Computed values

Task: estimate the GGA-PBEsol result for Co2C [#58] (uniaxial ε_[001] = +1.6%, ε⊥ = 0).
Answer: density of states within about 0.2 eV of the Fermi level 0.956 states/eV per atom, energy relative to the unstrained cell 2.855 meV/atom and uniaxial stress, positive in tension 7.029 GPa

Task: estimate the r²SCAN result for Co2B [I4/mcm] (at 2.5 GPa).
Answer: density of states within about 0.2 eV of the Fermi level 0.483 states/eV per atom, spin polarisation near the Fermi level -51.25 % and largest spin moment on one atom 1.428 μB
When Co2B (tetragonal CuAl2-type, I4/mcm) at ambient pressure is measured, the ordered moment is 0.8 μB (for Co).

Q: What does r²SCAN give for AgSbTe2 [#65] (using the AuSbTe2 cell parameters)?
A: The density of states within about 0.2 eV of the Fermi level is 0.382 states/eV per atom, the shear modulus (Hill average) is 19.98 GPa, the Young's modulus (Hill average) is 54.33 GPa, the Poisson's ratio (Hill average) is 0.360, the longitudinal speed of sound in a polycrystal is 3.501 km/s and the transverse speed of sound in a polycrystal is 1.639 km/s.
As measured, unstrained AgSbTe2 (alloy, Fm-3m) has a longitudinal speed of sound of 2.758 km/s (97% dense, ultrasonic pulse-echo) and a transverse speed of sound of 1.629 km/s (97% dense, ultrasonic pulse-echo).

Task: estimate the PBEsol+SOC result for MgFeHf2 [#123].
Answer: density of states within about 0.2 eV of the Fermi level 1.092 states/eV per atom

Q: What does LAK give for In2PdF5 [#123] (+2% equibiaxial strain in (001))?
A: The density of states within about 0.2 eV of the Fermi level is 0.066 states/eV per atom.

Task: estimate the GGA-PBEsol result for Cd7Gd3 [#65].
Answer: density of states within about 0.2 eV of the Fermi level 0.642 states/eV per atom, spin polarisation near the Fermi level -30.00 %, shear modulus (Hill average) 23.02 GPa, Young's modulus (Hill average) 61.34 GPa, largest spin moment on one atom 7.117 μB and Poisson's ratio (Hill average) 0.332

Q: What does DFT-LDA give for PdIrSi2 [#26] (remark: doubtful: the average over energy may be far from the value at the Fermi level itself, and can even change the other way)?
A: The density of states within about 0.2 eV of the Fermi level is 0.223 states/eV per atom.

Task: estimate the r2SCAN-L result for PtNO2F6 [Cmmm] (+1.6% uniaxial strain along [010]).
Answer: density of states within about 0.2 eV of the Fermi level 0.628 states/eV per atom, spin polarisation near the Fermi level -85.31 % and largest spin moment on one atom 0.411 μB

Q: What does r²SCAN give for Ni4Pd4Fe [#139]?
A: The density of states within about 0.2 eV of the Fermi level is 0.806 states/eV per atom, the spin polarisation near the Fermi level is -67.91 % and the largest spin moment on one atom is 3.388 μB.

Q: What does HSE give for ordered Mg0.5Zn0.5ZrPt2 [#166]?
A: The density of states within about 0.2 eV of the Fermi level is 0.445 states/eV per atom.

Q: What does GGA-PBEsol give for Fe3Pt2 [I4/mmm] (remark: doubtful)?
A: The density of states within about 0.2 eV of the Fermi level is 0.983 states/eV per atom and the spin polarisation near the Fermi level is -5.71 %.

Q: What does GGA-PBEsol give for AuK2 [#191] (using the K2Cu cell parameters)?
A: The density of states within about 0.2 eV of the Fermi level is 0.361 states/eV per atom, the mean Fermi velocity is 6.702 10⁵ m/s, the elastic constant C11 is 11.00 GPa, the elastic constant C12 is 18.95 GPa, the elastic constant C13 is 1.16 GPa and the elastic constant C33 is 22.74 GPa.

Task: estimate the GAM result for ordered MgHf0.5Zr0.5IrGa [#115].
Answer: density of states within about 0.2 eV of the Fermi level 0.408 states/eV per atom

Q: What does GGA-PBEsol give for Fe4Pt3Ni2 [C2/m] (on the lattice of Fe4Pt3Pd2)?
A: The density of states within about 0.2 eV of the Fermi level is 0.817 states/eV per atom, the spin polarisation near the Fermi level is -58.37 % and the largest spin moment on one atom is 2.936 μB.

Task: estimate the HSE result for ordered Hf0.5Ti1.5N [#99] (uniaxial ε_[001] = +2.25%, ε⊥ = 0).
Answer: density of states within about 0.2 eV of the Fermi level 0.342 states/eV per atom, energy relative to the unstrained cell 6.041 meV/atom and uniaxial stress, positive in tension 6.462 GPa

Task: estimate the GGA-PBEsol result for Zn3PrBi2 [P-3m1].
Answer: density of states within about 0.2 eV of the Fermi level 1.558 states/eV per atom, spin polarisation near the Fermi level 78.64 % and largest spin moment on one atom 2.114 μB